Simulation summary

Ti3AlN (C2/m) was studied in r2SCAN meta-GGA, where its resistivity times mean free path along worst axis equals 37.0 ×10⁻¹⁶ Ω m².
Within r2SCAN meta-GGA, Zr2Ni3CuAl2 (P3m1) is found to have a states at the Fermi level per eV per atom of its element (Zr 4d) of 0.56, a states at the Fermi level per eV per atom of its element (Ni 3d) of 0.25, a states at the Fermi level per eV per atom of its element (Cu 3d) of 0.065 and a states at the Fermi level per eV per atom of its element (Al 3p) of 0.29.
Ni2P5O16 (P2/c) was studied in r2SCAN+U, where its states at the Fermi level per eV per atom of its element (Ni 3d) equals 0.43, its states at the Fermi level per eV per atom of its element (P 3p) equals 0.010 and its states at the Fermi level per eV per atom of its element (O 2p) equals 0.16.
CuNb2Se4S2 (C2/m) was studied in r2SCAN+rVV10, where its mean Bader charge (Cu) equals 0.48 e, its mean Bader charge (Nb) equals 1.73 e, its mean Bader charge (Se) equals -0.60 e and its mean Bader charge (S) equals -0.76 e.
Within r2SCAN+rVV10, RbNpSn2Br8 (P2/m) is found to have an electron mass (along b) of 1.0 m_e, an electron mass (at 20° from c) of 3.7 m_e and an electron mass (at 20° from the normal to the bc plane) of 12 m_e.
Within r2SCAN meta-GGA, Eu2Co2O2SeS (P3m1) is found to have a states at the Fermi level of 0.36 per eV per atom.
Within r2SCAN+rVV10, Y6As2Te3Se (C2/m) is found to have an electrons per atom (filled shells, Y 4d) of 2.1, an electrons per atom (filled shells, As 4s) of 1.5, a band centre from the Fermi level (filled shells, As 4s) of -11.55 eV, an electrons per atom (filled shells, As 4p) of 3.9, a band centre from the Fermi level (filled shells, As 4p) of -3.48 eV and an electrons per atom (filled shells, Te 5s) of 1.6.
Within r2SCAN meta-GGA, ZrCu2As2 (P-3m1) is found to have an elastic constant (C11) of 206 GPa, an elastic constant (C12) of 78.3 GPa, an elastic constant (C13) of 78.4 GPa, an elastic constant (C33) of 187 GPa, an elastic constant (C44) of 27.7 GPa and an elastic constant (C14) of 11.9 GPa.
Within r2SCAN meta-GGA, Ti3Ir4Al8 (Fm-3m) is found to have a nearest neighbours (Ir–Al) of 2.48 Å and a nearest neighbours (Ti–Ir) of 2.54 Å.
When PrPt5 (P6/mmm) is measured, the volume is 18.10 Å³/atom (diffraction). Within r2SCAN meta-GGA, PrPt5 (P6/mmm) is found to have a volume of 18.5 Å³/atom.
Within r2SCAN+rVV10 shifted to the HSE06 gap, C20H20N2NiO10 (P-1) is found to have a refractive index at 589 nm (at 22° from a) of 1.59, a refractive index at 589 nm (at 51° from b) of 1.89 and a refractive index at 589 nm (at 33° from c) of 2.12.
Within r2SCAN meta-GGA, ZrAu2Zn3 (P6/mmm) is found to have an absorption of a small sphere in water (400 to 700 nm) of 16 μm²/μm³ and an absorption of a small sphere in water (700 to 1350 nm) of 5.5 μm²/μm³.